Calculated properties

| Compound | Space group | Method | Mean atomic volume [Å³ per atom] | lab value |
|---|---|---|---|---|
| Pb2Ta2O7 | C2 | r²SCAN | 13.8 | - |
| Co$_{2}$LaB$_{2}$ | No. 139 | r²SCAN | 13.2 | - |
| In5O5(OH)Cl4 | P21/m | optB86b-vdW | 18.2 | - |
| V$_{2}$SnO$_{6}$ | No. 12 | r²SCAN | 14.3 | - |
| CsSi3P2 | C2/m | r²SCAN+rVV10 | 23.9 | - |
| As$_{2}$O$_{5}$ (diarsenic pentoxide) | No. 14 | r²SCAN+rVV10 | 11.2 | As2O5 (P212121): volume 12.07 Å³/atom (diffraction) |
| MgHf18N12S15 | Cm | r²SCAN | 16.1 | - |
| Hg3Zn2Be5Te10 | I-4 | r²SCAN | 27.1 | - |
| Re$_{2}$C | No. 194 | r²SCAN | 11.5 | - |
| Hf$_{2}$Y$_{2}$N$_{3}$ | No. 166 | r²SCAN | 15.0 | - |
| Al$_{2}$Ge$_{3}$O$_{9}$ | No. 2 | r²SCAN | 9.1 | - |
| TiO$_{2}$ (titania) | No. 87 | PBEsol | 11.4 | TiO2 (P42/mnm): volume 10.41 Å³/atom (diffraction) |